In the lab, Cu2GeS3 (Cc) shows a = 5.3 Å (on the paper's own axes). Within PBE, monoclinic Cu2GeS3 (space group Cc) is found to have an a of 6.494 angstrom, a b-axis lattice constant of 11.321 angstrom, a unit cell dimension c of 6.537 angstrom and an angle between the a and c axes of 109.12 deg. As measured, La3S4 (I-43d) has a = 8.73 Å. Within BEEF-vdW, Th3P4-type La3S4 is found to have an a of 8.799 angstrom. When Zr5Si3 (P63/mcm) is measured, a = 7.903, c = 5.581 Å. Within r2SCAN, Mn5Si3-type Zr5Si3 (space group P63/mcm) is found to have an a of 7.994 angstrom and a unit cell dimension c of 5.571 angstrom. When Bi2O2Se (I4/mmm) is measured, a = 3.886, c = 12.207 Å (high-resolution X-ray diffraction). Within HSEsol, Bi2O2Se (space group I4/mmm) is found to have an a of 3.844 angstrom and a unit cell dimension c of 12.084 angstrom. When ZrB2 (P6/mmm) is measured, a = 3.168, c = 3.528 Å (AlB2 type). Within r2SCAN+D4, AlB2-type ZrB2 is found to have an a of 3.161 angstrom and a unit cell dimension c of 3.534 angstrom. Experimentally, MoI2 (Cmce) has a = 15.803, b = 12.562, c = 12.562 Å (diffraction, on the paper's own axes). MoI2 (space group Cmce) was studied in HSE06 (remark: it relaxed far from the starting structure), where its a equals 17.398 angstrom, its b-axis lattice constant equals 12.780 angstrom and its unit cell dimension c equals 12.773 angstrom. Experiment gives Cr3Ga (Pm-3n) a = 4.645 Å (Cr3Si type). A15 Cr3Ga (space group Pm-3n) was studied in RPBE, where its a equals 4.626 angstrom. Experiment gives GeP (C2/m) a = 15.195, b = 3.634, c = 9.194 Å (single crystal, single-crystal X-ray diffraction, on the paper's own axes). monoclinic GeP (space group C2/m) was studied in r2SCAN0, where its a equals 16.596 angstrom, its b-axis lattice constant equals 3.604 angstrom, its unit cell dimension c equals 9.696 angstrom and its angle between the a and c axes equals 108.23 deg. When Ba3Tb2P4S16 (Pbcn) is measured, a = 19.113, b = 10.261, c = 12.616 Å (293 K, diffraction, on the paper's own axes). Within optB86b-vdW, Ba3Tb2P4S16 (space group Pbcn) is found to have an a of 19.041 angstrom, a b-axis lattice constant of 10.231 angstrom and a unit cell dimension c of 12.601 angstrom. Measurements on LaCu2 (P6/mmm) find a = 4.345, c = 3.819 Å (diffraction). Within HSE06+D3, LaCu2 (space group P6/mmm) is found to have an a of 4.306 angstrom and a unit cell dimension c of 3.645 angstrom. Measurements on TbB4 (P4/mbm) find a = 7.118, c = 4.029 Å (tetragonal). TbB4 (space group P4/mbm) was studied in LDA, where its a equals 7.015 angstrom and its unit cell dimension c equals 3.965 angstrom. When BaTiO3 (P4mm) is measured, a = 4.01 Å. tetragonal BaTiO3 (space group P4mm) was studied in r2SCAN, where its a equals 3.972 angstrom and its unit cell dimension c equals 4.113 angstrom. Experimentally, SnNb2O6 (C2/c) has a = 17.12 Å (film, 20 nm, X-ray diffraction, on the paper's own axes). Within PBEsol, foordite SnNb2O6 is found to have an a of 17.114 angstrom, a b-axis lattice constant of 4.870 angstrom, a unit cell dimension c of 5.566 angstrom and an angle between the a and c axes of 91.52 deg. In experiments on Mo3Sb7 (Im-3m), a = 9.569 Å (Guinier X-ray powder diffraction). Ir3Ge7-type Mo3Sb7 was studied in r2SCAN0, where its a equals 9.525 angstrom. Experimentally, ZrAl2 (P63/mmc) has a = 5.282, c = 8.748 Å (Zn2Mg type). hexagonal Laves phase ZrAl2 was studied in r2SCAN, where its a equals 5.283 angstrom and its unit cell dimension c equals 8.728 angstrom. In the lab, NaBF4 (Cmcm) shows a = 6.837, b = 6.262, c = 6.792 Å (diffraction, on the paper's own axes). ferruccite (NaBF4) was studied in LDA, where its a equals 6.614 angstrom, its b-axis lattice constant equals 5.927 angstrom and its unit cell dimension c equals 6.637 angstrom. Experiment gives YFeO3 (Pnma) a = 5.591, b = 7.604, c = 5.282 Å (powder XRD, on the paper's own axes). orthoferrite YFeO3 was studied in r2SCAN+U, where its a equals 5.601 angstrom, its b-axis lattice constant equals 7.629 angstrom and its unit cell dimension c equals 5.285 angstrom. When Lu5Ge3 (P63/mcm) is measured, a = 8.24, c = 6.17 Å (hexagonal). Within PBE+D3, Lu5Ge3 (space group P63/mcm) is found to have an a of 8.209 angstrom and a unit cell dimension c of 6.117 angstrom. When BaGd2CuO5 (Pnma) is measured, a = 12.321, b = 5.724, c = 7.226 Å (diffraction, on the paper's own axes). Within PBE+D3, green phase BaGd2CuO5 is found to have an a of 12.267 angstrom, a b-axis lattice constant of 5.715 angstrom and a unit cell dimension c of 7.229 angstrom. Experimentally, YSi2 (P6/mmm) has a = 3.83, c = 4.14 Å (diffraction). hexagonal YSi2 was studied in r2SCAN, where its a equals 4.068 angstrom. In experiments on PdCrO2 (R-3m), a = 2.923, c = 18.093 Å (delafossite, 300 K, hexagonal setting, synchrotron X-ray powder diffraction). delafossite PdCrO2 was studied in revTPSS, where its a equals 2.889 angstrom and its unit cell dimension c equals 18.322 angstrom. When LuPd3 (Pm-3m) is measured, a = 4.029 Å (diffraction). Within PBEsol, LuPd3 (space group Pm-3m) is found to have an a of 4.021 angstrom. Measurements on CrAs (Pnma) find a = 5.652, b = 3.469, c = 6.208 Å (powder X-ray diffraction, on the paper's own axes). Within vdW-DF-cx, CrAs (space group Pnma) is found to have an a of 5.481 angstrom, a b-axis lattice constant of 3.570 angstrom and a unit cell dimension c of 6.039 angstrom. Experimentally, CuSO4 (Pnma) has a = 8.39, b = 6.69, c = 4.83 Å (diffraction, on the paper's own axes). CuSO4 (space group Pnma) was studied in r2SCAN+D4, where its a equals 8.377 angstrom, its b-axis lattice constant equals 6.623 angstrom and its unit cell dimension c equals 4.838 angstrom. In the lab, NiTa2O6 (P42/mnm) shows a = 4.7, c = 9.1 Å (trirutile). Within rev-vdW-DF2, trirutile NiTa2O6 is found to have an a of 4.748 angstrom and a unit cell dimension c of 9.088 angstrom. As measured, SbSI (Pnma) has a = 8.533, b = 4.104, c = 10.142 Å (powder, 300 K, synchrotron XRD, on the paper's own axes). Within AM05, paraelectric SbSI (space group Pnma) is found to have an a of 8.785 angstrom, a b-axis lattice constant of 4.048 angstrom and a unit cell dimension c of 10.870 angstrom. Experimentally, Ni2NbGa (Fm-3m) has a = 5.956 Å (experimental value quoted from Waki et al.). Within r2SCAN, full-Heusler Ni2NbGa is found to have an a of 5.933 angstrom. Measurements on Mn2Sb (P4/nmm) find a = 4.09, c = 6.57 Å (C38 type). tetragonal Mn2Sb (space group P4/nmm) was studied in r2SCANh, where its a equals 4.274 angstrom and its unit cell dimension c equals 6.512 angstrom. When ErAu2 (I4/mmm) is measured, a = 3.662, c = 8.92 Å (MoSi2 type). ErAu2 (space group I4/mmm) was studied in PBE, where its a equals 3.716 angstrom and its unit cell dimension c equals 9.012 angstrom. In experiments on K2Ca(CO3)2 (R-3m), a = 5.382, c = 18.156 Å (diffraction). Within r2SCAN+D3, buetschliite (K2Ca(CO3)2) is found to have an a of 5.368 angstrom and a unit cell dimension c of 17.787 angstrom. In the lab, TaB2 (P6/mmm) shows a = 3.08, c = 3.27 Å (AlB2 type). Within r2SCAN+D3, AlB2-type TaB2 (space group P6/mmm) is found to have an a of 3.080 angstrom and a unit cell dimension c of 3.289 angstrom. In experiments on CsAu (Pm-3m), a = 4.262 Å (CsCl type). Within SCAN, B2 CsAu is found to have an a of 4.255 angstrom.